Simulation summary

According to WC, Si_Be in BeCu in Pm3̄m (1 in 16) has a density of states N(E) averaged over approximately EF ± 0.4 eV of 0.225 states/eV per atom.

According to PBEsol, Zr_Ru in SrRuO₃ in I4/mcm (1 in 8) has a density of states N(E) averaged over approximately EF ± 0.4 eV of 0.472 states/eV per atom, a spin polarization around the Fermi energy of -17.74 %, a M_tot per cell of 12.14 μB and a max. atomic spin moment ms of 1.141 μB.

According to PBEsol, neutral Agᵢ in Ca₆Ag₁₆N in Im3̄m (46-atom cell) has a density of states N(E) averaged over approximately EF ± 0.4 eV of 0.364 states/eV per atom.

At the HSE06 level, Cu3Au-type MnPt₃ shows a density of states N(E) averaged over approximately EF ± 0.4 eV of 0.507 states/eV per atom and a max. atomic spin moment ms of 4.338 μB. In experiments on it, the ordered moment is 3.6 μB (for Mn, 77 K, neutron diffraction with magnetization).

According to PBEsol, Al_Pt in Mg₄PtSi₂ in R3̄m (1 in 4) has a density of states N(E) averaged over approximately EF ± 0.4 eV of 0.292 states/eV per atom.

At the r2SCAN level, Ta_Ti in TiPtGa in P6₃/mmc (1 in 12) shows a density of states N(E) averaged over approximately EF ± 0.4 eV of 0.615 states/eV per atom.

According to PBEsol, Hf_Zr (14-fold site) in Zr₅Ga₄ in P6₃/mcm (1 in 20) has a density of states N(E) averaged over approximately EF ± 0.4 eV of 0.890 states/eV per atom.

At the PBEsol level, Si_Al (next to 6 Al and 8 Cu) in CoCu₃Al₄ in P4/mmm (1 in 16) shows a density of states N(E) averaged over approximately EF ± 0.4 eV of 0.318 states/eV per atom, a spin polarization around the Fermi energy of -5.92 %, a M_tot per cell of 1.239 μB and a max. atomic spin moment ms of 0.361 μB.

At the LDA level, YZnGa₂ in P4/mmm shows a density of states N(E) averaged over approximately EF ± 0.4 eV of 0.364 states/eV per atom.

According to r²SCAN+SOC, Li_Pd in SrRhPdP₂ in I4̄m2 (1 in 5) has a density of states N(E) averaged over approximately EF ± 0.4 eV of 0.532 states/eV per atom.

At the r2SCAN level, Au_Pt (4-fold site) in Y₂Pt₃ZnGa₄ in C222 (1 in 9) shows a density of states N(E) averaged over approximately EF ± 0.4 eV of 0.464 states/eV per atom.

At the PBEsol level, neutral Hᵢ in NbV₂ in Fd3̄m (24-atom cell) shows a density of states N(E) averaged over approximately EF ± 0.4 eV of 1.153 states/eV per atom.